Simulation summary

DFT-HSE06 gives TcCrYNaO6 (P2_1) a calculated direct gap E_g^dir of 1.60 eV, a mass density of 5.43 g/cm³ and a signed distance to the hull of all other phases (positive above) of 60 meV atom⁻¹. DFT-HSE06 predicts that In4Cd2Li3NaS10 (P2_1) has a calculated direct gap E_g^dir of 3.04 eV and a calculated band gap with SOC of 3.01 eV. DFT-HSE06 gives Cd2BaO3 (Immm) a calculated direct gap E_g^dir of 2.26 eV and a calculated band gap with SOC of 1.56 eV. DFT-HSE06 gives GaBe2CuTe4 (I-42m) a calculated direct gap E_g^dir of 2.34 eV. HSEsol gives Cu3PSe3S (Cm) a calculated direct gap E_g^dir of 1.51 eV, a calculated band gap with SOC of 1.37 eV, a mass density of 5.31 g/cm³ and a signed distance to the hull of all other phases (positive above) of 15 meV atom⁻¹. DFT-r2SCAN gives ReBaSbO7 (R-3) a calculated direct gap E_g^dir of 4.11 eV. DFT-HSE06 predicts that CaSnTeO6 (P312) has a calculated direct gap E_g^dir of 4.90 eV. DFT-HSE06 gives ThAgCsTe3 (Cmcm) a calculated direct gap E_g^dir of 1.96 eV and a calculated band gap with SOC of 1.69 eV. DFT-HSE06 gives Cs2InRhTe2Se2 (R-3m) a calculated direct gap E_g^dir of 1.06 eV and a calculated band gap with SOC of 0.71 eV. DFT-HSE06 predicts that bismuth scandate (R3c) has a calculated direct gap E_g^dir of 4.36 eV. DFT-PBEsol gives NaNbO3 (R3c) a calculated direct gap E_g^dir of 2.73 eV. In the lab, NaNbO3 (Pbcm) shows a smallest direct gap of 4.45 eV (295 K, spectroscopic ellipsometry). DFT-HSE06 gives GaNd5Ge2O13 (P2_1/m) (remark: 4f levels left out) a calculated direct gap E_g^dir of 5.34 eV. DFT-HSE06 gives GaZn2AgO4 (I-42m) a calculated direct gap E_g^dir of 1.91 eV and a calculated band gap with SOC of 1.59 eV. DFT-HSE06 gives WY2Ca4O8F4 (P-1) a calculated direct gap E_g^dir of 5.05 eV and a calculated band gap with SOC of 4.93 eV. PBE0 predicts that BeAgNaSiS4 (I-4) has a calculated direct gap E_g^dir of 5.01 eV, a mass density of 3.13 g/cm³ and a signed distance to the hull of all other phases (positive above) of 18 meV atom⁻¹. DFT-HSE06 gives SnZn2Se4 (I-4) a calculated direct gap E_g^dir of 1.77 eV. DFT-HSE06 predicts that Ca5Si2N6 (C2/m) has a calculated direct gap E_g^dir of 3.79 eV. DFT-HSE06 predicts that SnZnTeO6 (Pbcn) has a calculated direct gap E_g^dir of 2.35 eV and a mass density of 6.66 g/cm³. r2SCAN0 predicts that Lu5CdSc5SiO18 (Pc) has a calculated direct gap E_g^dir of 5.82 eV. DFT-HSE06 predicts that half-Heusler SnPtZr has a calculated direct gap E_g^dir of 2.17 eV. DFT-HSE06 gives Y2Po3 (R-3m) a calculated direct gap E_g^dir of 2.01 eV and a calculated band gap with SOC of 0.56 eV. DFT-HSE06 predicts that CuAg2AsO4 (P1) has a calculated direct gap E_g^dir of 1.70 eV and a calculated band gap with SOC of 1.07 eV. DFT-HSE06 gives arsenic nitride (P6_3mc) a calculated direct gap E_g^dir of 3.07 eV and a calculated band gap with SOC of 2.21 eV. HSE06+D3 predicts that Mg3ZnO3(OH)F (P-3m1) has a calculated direct gap E_g^dir of 2.14 eV, a mass density of 3.98 g/cm³ and a signed distance to the hull of all other phases (positive above) of 59 meV atom⁻¹. DFT-HSE06 predicts that Sn2Zn7Mg2TeO16 (C2) has a calculated direct gap E_g^dir of 3.32 eV and a mass density of 5.88 g/cm³. DFT-HSE06 gives molybdenum(VI) oxide (P2_13) a calculated direct gap E_g^dir of 4.12 eV. Experimentally, MoO3 (orthorhombic alpha-MoO3, Pnma) has a smallest direct gap of 3.2 eV (nanostructure, diffuse reflectance spectroscopy). r2SCAN+rVV10 predicts that Cs2GeSe3 (C2/m) has a calculated direct gap E_g^dir of 2.15 eV. DFT-HSE06 predicts that La6Si2O3N6 (P-1) has a calculated direct gap E_g^dir of 1.22 eV and a calculated band gap with SOC of 0.90 eV. DFT-HSE06 predicts that Pd2Ac2O7 (Fd-3m) has a calculated direct gap E_g^dir of 2.19 eV and a calculated band gap with SOC of 1.76 eV. DFT-HSE06 predicts that Zr2NaN3 (P-3m1) has a calculated direct gap E_g^dir of 3.45 eV and a calculated band gap with SOC of 2.80 eV. HSE06+D3 gives CsMgGaTe3 (Cmcm) a calculated direct gap E_g^dir of 1.33 eV, a calculated band gap with SOC of 1.02 eV, a mass density of 5.19 g/cm³ and a signed distance to the hull of all other phases (positive above) of 23 meV atom⁻¹. DFT-HSE06 predicts that AgCaSF (Ibam) has a calculated direct gap E_g^dir of 3.14 eV and a calculated band gap with SOC of 3.08 eV.